Simulation summary

Q: What does LDA give for the magnesium calcium iodide Mg₂CaI₆ (space group C2/m)?
A: The formation energy is -1.61 eV per atom.

Task: estimate the PET-MAD-S 1.6 (machine-learned potential) result for the strontium lithium hafnium selenide Sr₂Li₂HfSe₅ (space group C2/m).
Answer: formation energy -1.83 eV per atom

Q: What does MACE-MPA-0 (machine-learned potential) give for TeO₂ (space group Aea2) (remark: doubtful: it includes the strain energy of another functional's geometry)?
A: The formation energy is -0.90 eV per atom.
Experimentally, TeO2 (P41212) has a formation enthalpy of -321.9 kJ/mol, or -1.112 eV/atom (selected average of published calorimetric and EMF values).

Q: What does r2SCAN+rVV10 give for TiSn₂S₂Se₄ (space group P3̄m1)?
A: The formation energy is -0.77 eV per atom.

Q: What does r2SCAN give for MgTaRuIr (space group F-43m)?
A: The formation energy is -0.65 eV per atom.

Task: estimate the RPA@r2SCAN result for the barium magnesium bismuth hydride BaMgBiH (space group P3m1).
Answer: formation energy -0.80 eV per atom

Q: What does PBEsol give for SrPb2F6 (space group Immm)?
A: The formation energy is -2.88 eV per atom.

Q: What does PBEsol give for BeZn3S2Se2 (space group Amm2)?
A: The formation energy is -0.76 eV per atom.

Task: estimate the PBEsol result for the tantalum titanium vanadium nitride TaTiVN₃ (space group P3).
Answer: formation energy -1.34 eV per atom

Task: estimate the PBEsol result for Mg3Sc3Cu2 (space group P-62m).
Answer: formation energy -0.11 eV per atom

Task: estimate the rSCAN result for FePd₅ intermetallic (space group P6̄2m) (remark: doubtful: it includes the strain energy of another functional's geometry).
Answer: formation energy -0.11 eV per atom

Q: What does MS2 give for NbCdGa2 (space group P4/mmm) (remark: doubtful: it includes the strain energy of another functional's geometry)?
A: The formation energy is -0.15 eV per atom.